Simulation summary

* Cs3LiGe4 [Pnma], start: r²SCAN: GW (G0W0@r2SCAN) calculated energy gap 2.06 eV
* ordered MnGa0.5Al0.5 [#123]: DFT-r2SCAN B0 101 GPa
* Co2Si3 [Pcca]: DFT-r2SCAN atomic volume 11.7 Å³/atom
* CaMgCoSnS4 [P21/m]: DFT-r2SCAN maximum on-site magnetic moment 2.34 μ_B, magnetization 0.00 T, energy of the lowest non-ferromagnetic order relative to the ferromagnetic state -26 meV per magnetic atom
* marinite lithium manganese sulfate (011): DFT-r2SCAN surface energy γ 0.39 J/m^2
* NbO(PO4) [P-4m2]: DFT-r2SCAN net spin moment 0.00 μB per atom
* Zr3MnN5 [#10]: r2SCAN+rVV10 maximum on-site magnetic moment 3.09 μ_B, magnetization 0.00 T, energy of the lowest non-ferromagnetic order relative to the ferromagnetic state -21 meV per magnetic atom
* AlO4N [#54]: r2SCAN+rVV10 E_f -1.48 eV atom⁻¹
* VMgYO4F2 [#2], no spin: DFT-r2SCAN E_f -3.37 eV atom⁻¹
* AlCo3Hf2 [#164]: DFT-r2SCAN E_f -0.49 eV atom⁻¹
* Zn3Ba2Se5 [#63]: DFT-r2SCAN E_f -1.34 eV atom⁻¹
* Sn5In3Li3 (212) [#111]: r2SCAN+rVV10 surface energy γ 0.67 J/m^2
* bismuth trifluoride [#44]: a learned potential, on a structure that the potential relaxed and DFT didn't equilibrium volume V0 from ML force field relaxation only (no DFT relaxation) 14.40 Å³/atom, ΔEf with both energy and relaxation from an ML potential instead of DFT -2.335 eV atom⁻¹, MLIP energy above competing phases (MLIP-relaxed structure, no DFT relaxation) 39 meV/atom [expt.: BiF3 (Fm-3m): volume 12.09 Å³/atom (295 K, diffraction); BiF3 (phase not stated): formation enthalpy -910.8 kJ/mol (298 K)]
* Sc2Ca2O5 [#11]: DFT-r2SCAN ρ 3.75 g/cm³, energy relative to competing phases 64 meV/atom, crystal binding energy relative to isolated atoms 6.46 eV atom⁻¹
* Ta2ZrO7 [#62]: r2SCAN+rVV10 E_f -3.30 eV atom⁻¹
* MgHfO3 [R-3]: the learned potential PET-MAD, at its own relaxed structure and not DFT's volume V after geometry optimisation with a machine-learned force field 11.45 Å³/atom, formation energy from a machine learning potential at its own optimized geometries -3.421 eV atom⁻¹, ML-potential decomposition energy (negative if stable, all structures relaxed with the same potential) 59 meV/atom
* RuZn3O5 [#31]: DFT-r2SCAN ρ 6.15 g/cm³, energy relative to competing phases 21 meV/atom, crystal binding energy relative to isolated atoms 4.24 eV atom⁻¹, D(EF) 0.12 per eV per atom
* MoHgAg2S4 (101) [#121]: DFT-r2SCAN (remark: perhaps lowered by a distortion) surface energy γ 0.08 J/m^2
* Ta7S12 [C2/m]: r2SCAN+rVV10 (remark: the magnetic order is undecided) net spin moment 0.00 μB per atom
* Mo3InN5 [#25]: DFT-r2SCAN E_f -0.39 eV atom⁻¹
* W2V3B4C3 [#187], along: 0 0 1: DFT-r2SCAN ideal tensile strength along the c axis 62.2 GPa, elongation at peak tensile stress 19 %
* copper(II) chromate [#15]: r2SCAN+U (remark: not an altermagnet) current spin polarization along the optimal direction 0.00 %, maximal altermagnetic spin-splitting energy 0.00 eV, mean altermagnetic spin-splitting energy ⟨ΔE⟩ 0.000 eV
* Au3Ag12Te6SBr [#146]: r2SCAN+rVV10 E_f -0.08 eV atom⁻¹
* Be2Mn9Nb6Zr2 [#187]: DFT-r2SCAN ρ 7.20 g/cm³, energy relative to competing phases 44 meV/atom, crystal binding energy relative to isolated atoms 4.62 eV atom⁻¹, D(EF) 0.84 per eV per atom